formula	space group	system	theory	remark	result	lab value
Tl3AsS3	R3m	+4.5% shear deformation between [0001] and [11-20]	GGA-PBEsol	without LO-TO splitting	top zone-centre optical mode 343 cm^-1	unstrained Tl3AsS3 (R3m): highest zone-centre phonon 357 cm⁻¹ (powder, 77 K, infrared absorption)
MnSe (manganese selenide)	P6_3/mmc	-	LDA	-	largest single-site spin moment (m_max) 3.667 μ_B	-
monoclinic ZrO2	P2_1/c	-	LDA	-	conduction-band effective mass 1.33 m₀	-
Ge4SSe7	C2	(010) plane strained biaxially by +1.5%, remaining dimensions unchanged	r²SCAN	doubtful	directional harmonic mean hole mass ⟨1/mh*⟩⁻¹ 0.558 m₀	-
Co-Pd compound CoPd	R-3m	P = 1.5 GPa	GGA-PBEsol	-	volumetric strain -0.687 %	-
ScAlN2	P3m1	-	optB86b-vdW	doubtful: it includes the strain energy of another functional's geometry	ΔEf -1.63 eV/atom	-
CdS (cadmium sulfide)	P6_3mc	-	HSE06@PBE	-	computed band gap 2.07 eV	CdS (phase not stated): band gap 2.4 eV (direct, bulk)
HfSnSe2S2	-	2D sheet, in-plane uniaxial ε = +1.6%, ⊥ shortest lattice translation	RPBE	doubtful	vacuum work function 6.05 eV	-
2H-SiC	P63mc	-1.5% uniaxial strain along [11-20]	GGA-PBEsol	-	unit-cell edge length a 3.073 Å; c lattice constant 5.057 Å; volumetric mass density 3.249 g cm⁻³; nearest-neighbor distance averaged over all atoms 1.873 Å; shortest C–neighbor distance in the first coordination shell 1.873 Å; longest C bond length in the first coordination shell 1.896 Å	unstrained SiC (2H wurtzite, P63mc): density 3.2 g/cm³ (single crystal, X-ray density, X-ray diffraction); unstrained SiC (α, wurtzite, P63mc): a = 3.081, c = 5.039 Å
cubic perovskite CaTiO3	-	P = 8 GPa	GGA-PBEsol	-	unit-cell edge length a 3.793 Å; volumetric mass density 4.137 g cm⁻³; nearest-neighbor distance averaged over all atoms 2.054 Å	CaTiO3 (E2_1 (perovskite type), Pm-3m) at ambient pressure: a = 3.81 Å (listed as cubic, diffraction); CaTiO3 (Pnma) at ambient pressure: density 4.05 g/cm³
TiSn3S8 (titanium tin sulfide)	-	2D sheet	r²SCAN	-	conduction-band effective mass 0.45 m₀	-
Al3PAs2	P3m1	-	GW (G0W0@PBE)	-	computed Eg^dir 2.865 eV	-
ErTaC2 (erbium tantalum carbide)	R-3m	-	GGA-PBEsol	-	atomic volume 12.4 Å3/atom	-
BaW6O18 (barium tungsten oxide)	P6mm	(0001)-plane biaxial strain: +3%	GGA-PBE	-	electronic density of states near the Fermi level (within about 0.4 eV) 0.178 states/eV per atom	-
La4Bi3	I-43d	-	PET-OMat-S (machine-learned potential)	-	ΔEf -0.91 eV/atom	-
MgAl2SiO6	P-3m1	+3% biaxial strain in the (0001) plane	r²SCAN	-	conduction-band effective mass 0.44 m₀	-
V2WMoTe8	P3m1	+0.5% biaxial strain in the (0001) plane	rev-vdW-DF2	-	unit-cell edge length a 3.576 Å; c lattice constant 27.51 Å; volumetric mass density 7.643 g cm⁻³; nearest-neighbor distance averaged over all atoms 2.721 Å; shortest W–neighbor distance in the first coordination shell 2.743 Å; longest W bond length in the first coordination shell 2.744 Å	-
Ru-Pt compound RuPt	P4/mmm	(001)-plane biaxial strain: -1.6%	r²SCAN	-	electronic density of states near the Fermi level (within about 0.2 eV) 1.297 states/eV per atom; mean Fermi velocity ⟨vF⟩ 5.002 10⁵ m/s; average in-plane normal stress (+ tensile, − compressive) -7.599 GPa	-
Co-Rh compound Co3Rh	R-3m	-	MACE-MPA-0 (machine-learned potential)	without LO-TO splitting	top zone-centre optical mode 236 cm^-1	-
VSnSe4	-	sheet, -0.8% biaxial strain in its plane	SevenNet-0 (machine-learned potential)	-	total energy per atom referenced to zero strain 0.707 meV per atom; mean in-plane 2D stress (positive = tensile) -0.366 N/m	-
rutile TiO2	P42/mnm	-	GGA-PBE	without LO-TO splitting	top zone-centre optical mode 769 cm^-1	highest zone-centre phonon 826 cm⁻¹ (rutile, Raman)
Tl5RbCl5Br	Pmmm	-0.8% biaxial strain in the (001) plane	GGA-PBE	-	total energy per atom referenced to zero strain 0.379 meV per atom; average in-plane normal stress (+ tensile, − compressive) -0.213 GPa	-
LaPdRuSn2	I-4m2	-	GGA-PBE	-	electronic density of states near the Fermi level (within about 0.2 eV) 0.739 states/eV per atom	-
IrCo5	Amm2	-	SevenNet-l3i5 (machine-learned potential)	-	atomic volume 11.6 Å3/atom	-